{"formula": "ordered W0.75Mo0.25S2", "sg": "P-6m2", "case": "-1.2% uniaxial strain along [0001]", "xc": "PBE+D3(BJ)", "V/N [Å³/atom]": 17.2}
{"formula": "YSc4N5", "sg": "Immm", "case": "-0.8% biaxial strain in the (001) plane", "xc": "PET-OMAD-S+D3(BJ) (machine-learned potential)", "V/N [Å³/atom]": 11.4}
{"formula": "Ni3Au3Sn2", "sg": "R-3m", "case": "+1% biaxial strain in the (10-10) plane", "xc": "MACE-MPA-0 (machine-learned potential)", "V/N [Å³/atom]": 17.0}
{"formula": "AuBi3", "sg": "P4/mmm", "case": "at 3 GPa", "xc": "WC", "V/N [Å³/atom]": 29.2}
{"formula": "Fe7O8", "sg": "R-3m", "case": "-1.5% uniaxial strain along [0001]", "xc": "PBEsol", "V/N [Å³/atom]": 9.8}
{"formula": "karrooite (MgTi2O5)", "sg": "Cmcm", "case": "-1% biaxial strain in the (100) plane", "xc": "r²SCAN", "V/N [Å³/atom]": 11.2, "expt.": "unstrained MgTi2O5 (Cmcm): volume 11.37 Å³/atom (diffraction)"}
{"formula": "ordered GaAs0.8Sb0.2", "sg": "R3m", "case": "-2% biaxial strain in the (10-10) plane", "xc": "PBE", "V/N [Å³/atom]": 24.3}
{"formula": "vanadium pentoxide", "sg": "I4/mmm", "xc": "PBE", "V/N [Å³/atom]": 15.6, "expt.": "V2O5 (Pmmn): volume 12.65 Å³/atom (diffraction)"}
{"formula": "CoZnO2", "sg": "P3m1", "case": "-2% biaxial strain in the (0001) plane", "xc": "rigid-ion Morse (force field)", "remark": "not the ground state", "V/N [Å³/atom]": 11.6}
{"formula": "Mn2ZrSnO6", "sg": "R3", "xc": "PBEsol", "V/N [Å³/atom]": 11.8}
{"formula": "ordered Si0.5Ge0.5", "sg": "Cm", "case": "-3% biaxial strain in the (010) plane", "xc": "PET-MAD-S 1.6 (machine-learned potential)", "V/N [Å³/atom]": 20.5}
{"formula": "LiAgF2", "sg": "R-3m", "case": "-3% uniaxial strain along [1-100]", "xc": "MACE-MPA-0 (machine-learned potential)", "V/N [Å³/atom]": 12.5}
{"formula": "HfTa2ZrSi4", "sg": "Pmm2", "case": "-2% biaxial strain in the (001) plane", "xc": "PBE", "V/N [Å³/atom]": 17.0}
{"formula": "ordered GaSe0.5S0.5", "sg": "P-6m2", "case": "-0.8% uniaxial strain along [11-20]", "xc": "PET-MAD-S 1.6+D3(BJ) (machine-learned potential)", "V/N [Å³/atom]": 22.7}
{"formula": "ScZnInO4", "sg": "R3m", "case": "+3% biaxial strain in the (0001) plane", "xc": "PBEsol", "V/N [Å³/atom]": 13.0}
{"formula": "iron(III) tantalate", "sg": "F222", "case": "+1.6% uniaxial strain along [100]", "xc": "PBEsol", "V/N [Å³/atom]": 12.3}